DFT results

zinc-blende MgTe, P = 1.5 GPa | B3PW91 | calculated lowest direct bandgap: 3.837 eV; vs expt.: MgTe (F-43m) at ambient pressure: band gap 3.5 eV (quoted in the Experimental column of Table 1)
AgCdHgBSe4 in I-4, +3% uniaxial strain along [100], other dimensions held | DFT-HSE06 | calculated lowest direct bandgap: 0.799 eV | E_strain: 5.155 meV atom⁻¹ | stress along the uniaxial loading direction (positive for tension): 2.326 GPa